Simulation summary

## TiNb₂MoO₁₀ (No. 11)
G0W0@r2SCAN results
bandgap calculated with G0W0: 3.61 eV

## ordered K₀.₅Na₀.₅In₀.₅Al₀.₅F₃ (No. 216)
G0W0@r2SCAN results
bandgap calculated with G0W0: 7.24 eV

## corundum-type Mg₄Ta₂O₉ (No. 165)
G0W0@r2SCAN results
bandgap calculated with G0W0: 6.96 eV

## Lu₂HgSe₂S₂ (No. 166)
G0W0@r2SCAN results
bandgap calculated with G0W0: 2.58 eV

## AlGe₂AsO₈ (No. 15)
G0W0@r2SCAN results
bandgap calculated with G0W0: 4.91 eV

## HgCdZn(SH)S2Cl (P21/m)
G0W0@r2SCAN results
bandgap calculated with G0W0: 2.87 eV

## ordered K₀.₂₅Na₀.₇₅GaTe₂ (No. 4), against: water
G0W0@r2SCAN results
bandgap calculated with G0W0: 2.81 eV

## wurtzite cadmium telluride (No. 186)
G0W0@r2SCAN results
bandgap calculated with G0W0: 1.85 eV
measured: CdTe (P63mc): band gap 1.47 eV (film, UV-Vis absorption)

## Ga₂AlSe₂S₂ (No. 164)
G0W0@r2SCAN results
bandgap calculated with G0W0: 2.86 eV

## Li₆Nb₅WOF₃₅ (No. 1)
G0W0@r2SCAN results
bandgap calculated with G0W0: 7.70 eV

## strontium selenite (No. 14)
G0W0@r2SCAN results
bandgap calculated with G0W0: 7.18 eV

## PrLuO₃ perovskite, against: Si
G0W0@r2SCAN results
remark: 4f levels left out
bandgap calculated with G0W0: 6.85 eV